Computed values

We ran r2SCAN on Ca4AgO5 (I4/m) and found that its volume is 14 Å³/atom.
We ran LDA on ordered Hg0.5Zn0.5I2 (I-4) and found that its volume is 35 Å³/atom.
When AlBO3 (C2/c) is calculated with r²SCAN+U, the volume is 7 Å³/atom. As measured, AlBO3 (R-3c) has a volume of 7.91 Å³/atom (diffraction).
We ran r2SCAN on CaY2Ni2 (R-3m) and found that its volume is 27 Å³/atom.
We ran r²SCAN+rVV10 on ZrTe3 (P21/m) and found that its volume is 30 Å³/atom. In the lab, ZrTe3 (P21/m) shows a volume of 28.95 Å³/atom (293 K, diffraction).
We ran r2SCAN on Sr3Ca2Ge2N6 (C2/m) and found that its volume is 16 Å³/atom.
We ran HSE06 on Hg5CdS6 (Cm) and found that its volume is 26 Å³/atom.
We ran r²SCAN+rVV10 on Li2ZnSnS4 (I-4) and found that its volume is 21 Å³/atom.
When BeTe (P42/mnm) is calculated with r2SCAN, the volume is 24 Å³/atom.
We ran r2SCAN on KMn2As2 (I4/mmm) and found that its volume is 23 Å³/atom.
When HgIn6Te4 (P-1) is calculated with r²SCAN+rVV10, the volume is 30 Å³/atom.
We ran PBEsol on WRh2 (Cmcm) and found that its volume is 14 Å³/atom.
We ran r2SCAN on Na3NbO4 (I-43m) and found that its volume is 12 Å³/atom. Measurements on Na3NbO4 (C2/m) find a volume of 12.16 Å³/atom (20 K, diffraction).
When (ClF2)(PF6) (Pcca) is calculated with r²SCAN+rVV10, the volume is 13 Å³/atom.
We ran HSE06 on CaZn2TiTaN5 (Cc) and found that its volume is 13 Å³/atom.
When In4Bi3Sb (Fm-3m) is calculated with r²SCAN+rVV10, the volume is 34 Å³/atom.
When Th2S3 (Pnma) is calculated with r2SCAN, the volume is 23 Å³/atom. As measured, it has a volume of 23.61 Å³/atom (diffraction).
When NbMoCN (Pmm2) is calculated with PBEsol, the volume is 10 Å³/atom.
We ran HSE06+D3 on BiSbOSe2 (C2/m) and found that its volume is 23 Å³/atom.
We ran HSE06 on CuBe18BSe16S4 (P-42m) and found that its volume is 16 Å³/atom.
When La2Be3B6O15 (Cc) is calculated with r²SCAN+rVV10, the volume is 8 Å³/atom.
When Se5S (C2) is calculated with r2SCAN, the volume is 29 Å³/atom.
We ran r2SCAN on Be3V2O8 (R3) and found that its volume is 11 Å³/atom.
We ran r2SCAN on NaTiPdAgBi2 (I212121) and found that its volume is 23 Å³/atom.